According to r2SCAN, CdAl4As4S (R3m) (ε_biax = +0.5% in the (10-10) plane) (remark: without LO-TO splitting) has an ω_max(Γ) of 452 cm⁻¹.

According to PBEsol, In3P2Sb (I-4m2) (remark: without LO-TO splitting) has an ω_max(Γ) of 299 cm⁻¹. Measurements on In3P2Sb (alloy, F-43m) find a highest zone-centre phonon of 295 cm⁻¹ (film, room-temperature Raman scattering).

According to MACE-MPA-0+D3(BJ) (machine-learned potential), YScCO (P6_3mc) (remark: without LO-TO splitting) has an ω_max(Γ) of 561 cm⁻¹.

At the r2SCAN level, Zr3N2 (R-3m) (remark: without LO-TO splitting) shows an ω_max(Γ) of 481 cm⁻¹.

According to B3LYP+SOC, Rb2CdF2Br2 (I4/mmm) (remark: without LO-TO splitting) has an ω_max(Γ) of 223 cm⁻¹.

At the r2SCAN level, Cd4SeTe3 (Pm) (ε_biax = -0.5% in the (001) plane) (remark: without LO-TO splitting) shows an ω_max(Γ) of 173 cm⁻¹.

According to r2SCAN, YMnPb (P6_3/mmc) (constrained to the ScMnPb lattice) (remark: without LO-TO splitting) has an ω_max(Γ) of 210 cm⁻¹.

According to HSE06, YCu4Zn2 (I4/mmm) (biaxially strained by +2.25% in the (001) plane, cell otherwise fixed) (remark: without LO-TO splitting) has an ω_max(Γ) of 247 cm⁻¹.